yttrium copper telluride (YCuTe₂) (No. 12) by HSE12s => mean electron effective mass 0.54 electron masses
rhenium hafnium selenide (ReHfSe₄) (No. 65) by r2SCAN => volume 23.6 Å³ per atom
aluminum selenide (Al₂Se₅) (No. 12), at 4.5 gigapascals by TASK => theoretical band gap 2.00 eV
CsIF₂ (No. 166) by DD-r²SCANH => theoretical smallest direct gap 6.254 eV
brookite (TiO₂) by GFN1-xTB (tight binding) => theoretical band gap 2.06 eV [experiment: band gap = 3.2 eV (brookite)]
molybdenum rhenium selenide (MoReSe₄) (No. 187) by LDA => net magnetic moment 0.00 μB per atom
intermetallic MoIr₂Co (No. 63), biaxial ε_∥ = -0.75%, (001) plane by PBEsol => volume 13.1 Å³ per atom
cesium osmium fluoride (CsOsF₆) (No. 166) by OFR2 => largest spin moment on one atom 2.154 μB
potassium samarium sulfide (KSmS₂) (No. 166) by PBEsol+U => density of states within about 0.2 eV of the Fermi level 1.033 states/eV per atom, mean Fermi velocity 1.186 10⁵ m/s, spin polarisation near the Fermi level 87.55 %, largest spin moment on one atom 5.233 μB
L12-ordered CoPt₃, ferromagnetic alignment by PBEsol => net magnetic moment 0.71 μB per atom [experiment: Co0.25Pt0.75 (Pm-3m): saturation moment per atom = 0.7 μB]
RhAgPtNiAl4 (Pmmm) by vdW-DF-C09 => density of states within about 0.2 eV of the Fermi level 0.379 states/eV per atom
SrCuSCl (No. 129) by OFR2 => hole mass (harmonic mean over directions) 1.407 m_e
Al3LuSc2O9 (P3m1) by HSE06 => theoretical band gap 3.71 eV
intermetallic Rh₂Ni₃ (No. 139) by r²SCAN+SOC => net magnetic moment 0.85 μB per atom
indium antimonide (InSb) (No. 194), with the lattice vectors of InAs by AM05 => density of states within about 0.2 eV of the Fermi level 0.362 states/eV per atom, mean Fermi velocity 9.708 10⁵ m/s
LiScSeTe (R3m) by PET-OMat-S+D3(BJ) (machine-learned potential) => shear modulus (Hill average) 5.73 GPa, Young's modulus (Hill average) 16.27 GPa, elastic constant C11 60.68 GPa, elastic constant C12 47.66 GPa, elastic constant C13 24.56 GPa, elastic constant C33 30.16 GPa
ZrSSe (No. 31) by HISS => mean electron effective mass 0.66 electron masses
PtRhNiAl3 (P4mm), -2.4% uniaxial strain along [110] by PBEsol => density of states within about 0.2 eV of the Fermi level 0.329 states/eV per atom
GeP (No. 166) by rev-vdW-DF2 => bulk modulus 41 GPa
Ti2Ir4Ni2B (I4/mmm) by MACE-MPA-0 (machine-learned potential) => bulk modulus 265 GPa
barium tantalum chromium oxide (Ba₃Ta₂CrO₉) (No. 164), under uniaxial strain of +1% in the [0001] direction by r²SCAN-L => net magnetic moment 0.13 μB per atom
molybdenum chromium gallium carbide (MoCrGaC) (No. 164) by HSE06 => density of states within about 0.2 eV of the Fermi level 0.371 states/eV per atom
Ag2CdSiS2Se2 (C2) by TASK => hole mass (harmonic mean over directions) 1.074 m_e, median energy of the optical transitions 6.692 eV
TaSn₃Se₆Te₂ (No. 187) by r²SCAN+D3(BJ) (remark: doubtful: it includes the strain energy of another functional's geometry) => formation energy -0.22 eV per atom
tantalum oxide (Ta₂O₅) (No. 12), -2.25% biaxial strain parallel to (010), zero out-of-plane strain by HSE06 => theoretical smallest direct gap 4.961 eV, hole mass (harmonic mean over directions) 1.219 m_e [experiment: unstrained Ta2O5 (Amm2): band gap = 4.0 eV (powder, diffuse reflectance)]
niobium phosphide (Nb₄P₅) (No. 87), biaxial ε_∥ = -0.5%, (001) plane by r2SCAN => density of states within about 0.2 eV of the Fermi level 0.525 states/eV per atom
zirconium tantalum platinum germanide (ZrTa₃Pt₂Ge₄) (No. 8) by HSE06 => volume 16.7 Å³ per atom
AgTlSiSe₄ (No. 82) by HSE06 => mean electron effective mass 0.20 electron masses
V5MoC4 (P4/m) by v2-sregTM => density of states within about 0.2 eV of the Fermi level 0.484 states/eV per atom
TaPt₂Se₃Te₃ (No. 156) by HSE06+D3(BJ) => density of states within about 0.2 eV of the Fermi level 0.304 states/eV per atom
YScTl2Te4 (P2/m) by PET-OMAD-S (machine-learned potential) => volume 31.5 Å³ per atom
intermetallic Nb₃Au (No. 223) by r2SCAN => density of states within about 0.2 eV of the Fermi level 1.432 states/eV per atom